Calculated properties

| compound | space group | functional | result | measured |
|---|---|---|---|---|
| marcasite-type iron diselenide | Pnnm, No. 58 | r2SCAN | unit-cell parameter a 4.782 angstrom; unit-cell edge length b 5.759 angstrom; c-axis length 3.583 angstrom; D_calc 7.196 g/cm3; mean nearest-neighbour distance 2.361 angstrom; shortest Fe–X distance (X in the first shell) 2.361 angstrom | a = 4.801, b = 5.787, c = 3.586 Å (single crystal, on the paper's own axes), density 7.134 g/cm³ (ferroselite, 298 K, X-ray cell volume) |
| ZrRhPdPt | Pmmm, No. 47 | RPA@r2SCAN | formation energy per atom -0.90 eV atom⁻¹ | - |